Calculated properties

1. FePtP4 (space group P21/c): r²SCAN magnetic moment per atom 0.00 μB/atom
2. Ca2BeI6 (space group Cm): DD-r2SCANH with spin-orbit coupling difference between the lowest direct and fundamental band gaps (E_dir − E_g) in DD-r2SCANH 0.17 eV
3. infinite-layer LaPdO2: r²SCAN mass density 8.03 g/cc, E_hull (compound itself excluded from the hull) 344 meV per atom, cohesive energy of the solid 5.59 eV per atom, total DOS at the Fermi energy 0.27 per eV per atom
4. Ag2MgI4 (space group I-42m): r2SCAN+rVV10 formation energy -0.64 eV per atom
5. CaSnAsBr3 (space group R3m): r2SCAN+rVV10 mass density 4.08 g/cc, cohesive energy of the solid 3.51 eV per atom
6. Zr3Cd2 (space group I4/mmm): anisotropic Eliashberg theory in PBEsol anisotropic Eliashberg T_c 0.7 K
7. LuSBr (space group Pmmn): r2SCAN+D4 magnetic moment per atom 0.00 μB/atom
8. CdInCl3 (space group Pnma): r2SCAN+rVV10 with independent particles and HSE06's gap, at 589 nm optical birefringence at λ = 589 nm (provided ħω is below the direct bandgap) 0.088, n at 589 nm (for ħω < direct E_g) 2.20
9. ScNb4C5 (space group I4/m): r²SCAN formation energy -0.72 eV per atom
10. RbTa2S4 (space group Pmm2): r²SCAN cell volume per atom 23.4 Å^3/atom
11. Zn(SeCN)2 (space group Fdd2): r²SCAN cell volume per atom 29.5 Å^3/atom
12. Na2Pd(CN)4 (space group I41/a): HSE06 (remark: without LO-TO splitting) highest-frequency Γ mode without LO–TO splitting 2268 1/cm
13. baddeleyite (ZrO2): HSE06 calculated minimum vertical gap between the valence and conduction bands 5.22 eV [expt.: smallest direct gap 5.3 eV (monoclinic, electron energy loss spectroscopy)]
14. UO2(SO4) (space group P4122): r2SCAN, of the electrons alone, at long wavelengths index of refraction 1.591, birefringence 0.018
15. TaTe3 (space group P21/m): r2SCAN+D4 mass density 8.15 g/cc, total DOS at the Fermi energy 0.26 per eV per atom
16. EuTe2 (space group P4/nmm): r2SCAN+rVV10, Reuss's bound at 300 K r2SCAN+rVV10 bulk modulus (Reuss average) at 300 K 41.9 GPa
17. LiCdTaS4 (space group I-4): r²SCAN formation energy -1.05 eV per atom
18. KSr3H3I4 (space group Pmm2): r2SCAN+rVV10 formation energy -1.38 eV per atom
19. NiCuAl2Si2 (space group I-42d): r²SCAN cell volume per atom 14.1 Å^3/atom
20. TiNbSe4 (space group P2/m): r²SCAN mass density 5.47 g/cc, E_hull (compound itself excluded from the hull) 29 meV per atom, cohesive energy of the solid 4.66 eV per atom, total DOS at the Fermi energy 0.42 per eV per atom
21. Au2XeSe (space group P4/nmm): r2SCAN+D4 magnetic moment per atom 0.00 μB/atom
22. KNa3MgCr3O12 (space group C2/c), no spin: r²SCAN cell volume per atom 13.7 Å^3/atom
23. As4Te3S3 (space group P21): r2SCAN+rVV10 mass density 4.76 g/cc, E_hull (compound itself excluded from the hull) 14 meV per atom, cohesive energy of the solid 2.98 eV per atom
24. Cs2(NO2)Cl (space group Pmm2): HSE06+D3 calculated minimum vertical gap between the valence and conduction bands 4.08 eV, mass density 3.85 g/cc, E_hull (compound itself excluded from the hull) 26 meV per atom
25. Tl2CaO4 (space group Cmc21), no spin: r²SCAN mass density 8.77 g/cc, cohesive energy of the solid 4.01 eV per atom
26. 1T-ZrS2 (space group P-3m1): r²SCAN magnetic moment per atom 0.00 μB/atom
27. LiAu2Br4 (space group P-42m): r²SCAN root mean square Fermi velocity 4.99 10⁵ m/s, ratio of the largest to the intermediate plasma frequency (r2SCAN) 7.0
28. Fe3Co2B4 (space group Immm): a learned potential, quasi-harmonic to first order, on a structure that the potential relaxed and DFT didn't linear thermal expansion coefficient α_c at 300 K calculated with a machine learning interatomic potential 14.2 10⁻⁶/K
29. CsInCl3 (space group Fm-3m): rev-vdW-DF2 magnetic moment per atom 0.00 μB/atom
30. LiYAl6 (space group Fm-3m): r²SCAN cell volume per atom 18.0 Å^3/atom
31. Ba2CaTi3O9 (space group Pmm2): r²SCAN cell volume per atom 12.6 Å^3/atom
32. RbCl3 (space group Pnma): G0W0 from r2SCAN (with r2SCAN's spin-orbit coupling added) calculated direct bandgap E_g,dir (G0W0 with SOC) 5.63 eV, calculated offset of the smallest direct gap above the band gap in G0W0 with SOC 0.08 eV